First-principles data

[GGA-PBEsol] tetragonal cesium calcium phosphide CsCaP (P4/nmm, tetragonal), pressure: 8 GPa (remark: doubtful): static dielectric constant ε0 = 11
[GGA-PBEsol] Na4H2O2BrCl (Pm) (remark: without LO-TO splitting): ω_max(Γ) = 3623 cm⁻¹
[HSE] HgSb2 (I4122): ΔEf = 0.0 eV atom⁻¹
[r²SCAN] tetragonal calcium palladium hydride Ca2PdH4 (I4/mmm, tetragonal): volume per atom = 12 Å3/atom
[r²SCAN] monoclinic cesium aluminum sulfide CsAlS2 (C2/c, monoclinic), [010] axis strained by +2.4%, remaining dimensions unchanged: lowest q = 0 optical phonon frequency ν_opt (minus sign if imaginary) = 36.72 cm⁻¹, ε∞ (isotropic average) = 3.196, polarization-averaged long-wavelength refractive index = 1.788
[rVV10] Ge4SF6 (R3): volume per atom = 17 Å3/atom
[DFT-LDA] wurtzite BeO (P63mc): volume per atom = 7 Å3/atom [experiment: volume = 6.90 Å³/atom (diffraction)]
[HSE] Ba2Sc2O5 (P4/mmm): calculated smallest direct gap = 2.980 eV
[WC] tetragonal ZrTaRu2 intermetallic (P4/mmm, tetragonal): near-Fermi-level density of states (DOS, window half-width ≈ 0.2 eV) = 0.857 states/eV per atom, average vF = 3.641 10⁵ m/s
[EV93] triclinic AlO2PS2 (P1, triclinic): mh* (harmonic average over directions) = 1.611 m₀
[GGA-PBEsol] ZrTiAg (I4mm): volume per atom = 19 Å3/atom
[r²SCAN] tetragonal calcium lanthanum selenide CaLaSe2 (P4/mmm, tetragonal): ρph(300 K) in the ab plane = 17.97 uOhm cm, ρph(300 K) along c = 18.61 uOhm cm, λep = 0.226, electronic mean free path ℓ at 300 K = 11.72 nm
[PET-MAD-S 1.6 (machine-learned potential)] tetragonal BaCdGa2Al intermetallic (I-4m2, tetragonal) (remark: without LO-TO splitting): ω_max(Γ) = 228 cm⁻¹
[revTPSS] CrC (Fm-3m), -0.8% biaxial strain in the (110) plane: near-Fermi-level density of states (DOS, window half-width ≈ 0.2 eV) = 0.816 states/eV per atom, average vF = 2.489 10⁵ m/s, spin polarisation in the vicinity of the Fermi level = 60.15 %, highest spin moment of any atom = 1.781 Bohr magnetons
[MACE-MPA-0 (machine-learned potential)] rhombohedral nickel carbide, uniaxial strain ε = +2% along [11-20]: E(ε) − E(0) = 2.283 meV per atom, longitudinal stress in uniaxial tension (+) or compression (−) = 3.716 GPa
[HSE] monoclinic Al3As3InN (Pm, monoclinic): ΔEf = -0.4 eV atom⁻¹
[AM05] tetragonal cesium silver gold iodide Cs6AgAu3I2 (I4mm, tetragonal): volume per atom = 42 Å3/atom
[GGA-PBEsol] rhombohedral GeO3Sn (R-3, rhombohedral): shear modulus (VRH average) = 16.21 GPa, aggregate Young's modulus Y (VRH) = 41.90 GPa, C11 = 157.3 GPa, C12 = 54.09 GPa, C13 = 8.62 GPa
[r2SCAN+D4] trigonal barium zinc hydride Ba2ZnH6 (P-3m1, trigonal), (0001) plane strained biaxially by +1.2%: static dielectric constant ε0 = 16
[GGA-PBEsol] beta-cobalt aluminide, (111)-plane biaxial strain: +3%, cell clamped out of plane: lowest q = 0 optical phonon frequency ν_opt (minus sign if imaginary) = 290.4 cm⁻¹
[r2SCAN+D3(BJ)+SOC] orthorhombic CuAg2 intermetallic (Fmmm, orthorhombic): calculated band gap Eg = 0.0 eV
[GGA-PBEsol] WPtCu (P4/nmm), -2% biaxial strain in the (110) plane: volume per atom = 14 Å3/atom
[HSE] tetragonal HfRh2Cu intermetallic (P4/mmm, tetragonal): C13 = 167.4 GPa, C33 = 294.4 GPa, C44 = 111.2 GPa, Voigt-Reuss-Hill Poisson ratio ν_VRH = 0.303, polycrystalline longitudinal sound velocity = 5.062 km s⁻¹, polycrystalline transverse sound velocity = 2.692 km s⁻¹
[B3PW91] orthorhombic GaNOZn (Pmc21, orthorhombic): calculated band gap Eg = 2.9 eV